Computed values

crystal & space group & case & method & remark & result & lab value \\
\hline
Nb3Mn3Ge2Sb & P-62m & - & PBE & - & formation energy -0.22 eV/atom & - \\
KNaS2O7 & P1 & - & r2SCAN & - & net magnetic moment 0.00 μB/atom & - \\
Cu2ZnCl4 & Pmn21 & - & r2SCAN & - & density 3.65 g/cm³; energy above competing phases 28 meV/atom; cohesive energy 2.97 eV/atom & - \\
NaMnNi2P2 & P-3m1 & - & r2SCAN & - & net magnetic moment 0.00 μB/atom & - \\
rhombohedral Zr₂Co₁₇ & R3̄m & - & r2SCAN & - & largest atomic moment 1.92 μB; magnetisation 1.40 T; size of the spin polarisation at Fermi level 52 %; lead of parallel spins over the best other order 182 meV per magnetic atom & - \\
orthorhombic LuTa₂B₄ & Immm & - & PBE & - & density 12.38 g/cm³; energy above competing phases 17 meV/atom; cohesive energy 7.24 eV/atom; states at Fermi level 0.21 per eV per atom & - \\
tetragonal La₃Ti₂N₆ & I4/mmm & - & r2SCAN & - & formation energy -1.63 eV/atom & - \\
Th2UO6 & P-3m1 & temperature: 2400 & PET-OMat & - & mean linear thermal expansion from 300 K to 2400 K in dynamics under a universal potential 17.5 10⁻⁶/K; largest less least expansion among the cell's axes, from 300 K to 2400 K, in dynamics under a universal potential 2.0 10⁻⁶/K & - \\
orthorhombic LiFeCrF₆ & Cmmm & - & r²SCAN+U & the magnetic order is undecided & net magnetic moment 0.11 μB/atom & - \\
tetragonal Ac₂NiTcO₆ & P4/mbm & - & r²SCAN+U & - & density 9.11 g/cm³; energy above competing phases -29 meV/atom & - \\
CsLa2CuSe6 & C2/c & compare: mixture & RPBE & - & volume in RPBE 32.68 Å³ per atom; formation energy in RPBE -1.254 eV per atom & - \\
cubic Rb₂PbCl₆ & Fm3̄m & - & r2SCAN & - & net magnetic moment 0.00 μB/atom & - \\
rhombohedral ordered TaTe₀.₅Se₁.₅ & R3m & - & rev-vdW-DF2 & - & computed band gap 0.00 eV & - \\
Cl2·2H2O & P21/c & - & r2SCAN & - & net magnetic moment 0.00 μB/atom & - \\
CaNiC2 & Amm2 & - & r2SCAN & - & density 4.10 g/cm³; energy above competing phases -61 meV/atom; cohesive energy 5.75 eV/atom; states at Fermi level 0.09 per eV per atom & - \\
cubic K₂LiAlF₆ & Fm3̄m & - & r²SCAN0 & - & volume 11.7 Å³/atom & volume 12.06 Å³/atom (diffraction) \\
Cr2H3(NH2)3 & Cmm2 & - & r²SCAN+rVV10 & - & net magnetic moment 0.00 μB/atom & - \\
monoclinic YRhB & C2/c & - & r2SCAN & - & formation energy -0.66 eV/atom & - \\
cubic ordered Sr₀.₇₅Ca₀.₂₅F₂ & Pm3̄m & - & PBE & - & formation energy -3.92 eV/atom & - \\
monoclinic U₅ON₃ & P2₁/m & - & r2SCAN & - & volume 15.0 Å³/atom & - \\
cubic Li₃Ga & Fm3̄m & - & PBE & - & volume 16.1 Å³/atom & - \\
rhombohedral MnCl₃ & R3̄c & - & r²SCAN+U & - & largest atomic moment 3.98 μB; magnetisation 0.52 T; size of the spin polarisation at Fermi level 100 %; lead of parallel spins over the best other order 46 meV per magnetic atom & - \\
trigonal KLaMgSb₂ & P3m1 & - & r2SCAN & - & formation energy -0.86 eV/atom & - \\
monoclinic Li₅Fe₃O₈ & C2 & - & HSE06 & - & band gap by HSE06 1.39 eV & - \\